Computed values

| Compound | Space group | Case | lab value | Functional | Average volume per atom [Å³/atom] |
|---|---|---|---|---|---|
| Ru₄RhNi | No. 156 | - | - | r²SCAN+rVV10 | 13.0 |
| Sr2Si3 | Cmcm | +1.2% biaxial strain in the (001) plane | - | DFT-r2SCAN | 25.0 |
| InGa2P2Sb | Imm2 | +1.5% biaxial strain in the (010) plane | - | DFT-PBEsol | 24.8 |
| rock-salt caesium chloride | - | - | volume 43.24 Å³/atom (diffraction) | SevenNet-0 (machine-learned potential) | 42.8 |